First-principles data

When Ir1 Mg1 Ti2 (space group Fm$\bar{3}$m, #225) is calculated with optB88-vdW, the volume is 16 Å³ per atom.

We ran PET-OMat-S (machine-learned potential) on NbSi3CGe3 (space group R3m) and found that its volume is 19 Å³ per atom.

When Au1 Pd2 Zn6 (space group P$\bar{6}$2m, #189) is calculated with DFT-r2SCAN, the volume is 15 Å³ per atom.

We ran DFT-r2SCAN on CdAlF6 (space group R-3) (remark: doubtful) and found that its volume is 12 Å³ per atom.

When CsCl-type MgY is calculated with DFT-PBEsol, the volume is 27 Å³ per atom. In the lab, MgY (Pm-3m) shows a volume of 27.20 Å³/atom (diffraction).

We ran DFT-PBEsol on ordered Hf$_{0.5}$Zr$_{0.5}$O$_{2}$ (space group P$\bar{4}$m2, #115) (under an applied pressure of 5 GPa) and found that its volume is 11 Å³ per atom.

When ordered Sn$_{0.2}$Si$_{0.2}$Ge$_{0.6}$ (space group C2/m, #12) is calculated with DFT-HSE06, the volume is 24 Å³ per atom.

When Ag1 Au1 Br2 Cl2 (space group P$\bar{1}$, #2) ((001) in-plane biaxial strain of -3%) is calculated with PET-MAD-S 1.6+D3(BJ) (machine-learned potential), the volume is 25 Å³ per atom.

When Ga3 In1 P3 Sb1 (space group P3m1, #156) is calculated with sX-LDA, the volume is 23 Å³ per atom.

When Ga4Al2N4SbP (space group Cm) (-1.5% biaxial strain in the (100) plane) is calculated with DFT-PBEsol, the volume is 14 Å³ per atom.

We ran rVV10 on Ge3 Se2 Sn3 Te4 (space group Cm, #8) (under an applied pressure of 3 GPa) and found that its volume is 28 Å³ per atom.

When Co2 Ge2 Zr1 (space group I4/mmm, #139) is calculated with DFT-HSE06, the volume is 14 Å³ per atom.

When Ta2WZn (space group P4/mmm) is calculated with PET-OMat-S (machine-learned potential), the volume is 17 Å³ per atom.

When CsAcTeSe (space group R3m) is calculated with r2SCAN+D4, the volume is 42 Å³ per atom.

We ran DFT-r2SCAN on Mg1 N2 Zr1 (space group I4$_{1}$/amd, #141) ((001) in-plane biaxial strain of -2%) and found that its volume is 11 Å³ per atom.

When Cd1 Hg1 Se1 Te3 Zn2 (space group Cm, #8) ((001) in-plane biaxial strain of +1%) is calculated with DFT-r2SCAN, the volume is 30 Å³ per atom.